Calculated properties

Crystal	Symmetry	Theory	Result	measured
Ge5As4	C2/m	HSE06	computed direct band gap 1.97 eV; computed band-gap energy (incl. SOC) 1.89 eV	-
δ′-SrSiO3	P21/c	HSE06	computed direct band gap 6.53 eV; computed band-gap energy (incl. SOC) 6.51 eV	-
CdZnSn2N4	Pmn21	HSE06	computed direct band gap 0.85 eV; computed band-gap energy (incl. SOC) 0.85 eV	-
Zn3HgO4	Pmn21	HSE06	computed direct band gap 1.23 eV; computed band-gap energy (incl. SOC) 1.22 eV	-
Al2In3P5	Imm2	HSE06	computed direct band gap 2.27 eV; mass density 3.92 g/cm^3; decomposition energy ΔE_d (compound minus competing phases) 9 meV atom⁻¹	Al2In3P5 (alloy, P63mc): band gap = 2.23 eV (nanostructure, 300 K, photoluminescence)
HfCa4N4	P-1	HSE06	computed direct band gap 2.28 eV; computed band-gap energy (incl. SOC) 2.14 eV	-
GaCr(BO3)2	R-3	HSE06	computed direct band gap 5.11 eV; computed band-gap energy (incl. SOC) 5.08 eV	-
CaB2O4	P63	HSE06	computed direct band gap 7.84 eV	-
KMn2P3O12	P213	r²SCAN+U	computed direct band gap 1.86 eV	-
BaCu2TiS4	Ama2	r²SCAN+rVV10	computed direct band gap 1.66 eV	-
Al2InAs3	Cc	HSE06	computed direct band gap 2.05 eV; computed band-gap energy (incl. SOC) 1.94 eV	-
BeSi2CN2	Cm	HSE06	computed direct band gap 3.75 eV; mass density 3.26 g/cm^3; decomposition energy ΔE_d (compound minus competing phases) 49 meV atom⁻¹	-
Ca2TlLiO4	I4/mmm	HSE06	computed direct band gap 1.11 eV; computed band-gap energy (incl. SOC) 0.61 eV	-
GaNHF	P-3m1	HSE06+D3	computed direct band gap 4.08 eV; computed band-gap energy (incl. SOC) 4.06 eV; mass density 3.72 g/cm^3; decomposition energy ΔE_d (compound minus competing phases) 267 meV atom⁻¹	-
PdSrO3	P63cm	HSE06	computed direct band gap 3.49 eV	-
GeSi2C3	Cmc21	r2SCAN	computed direct band gap 2.73 eV	-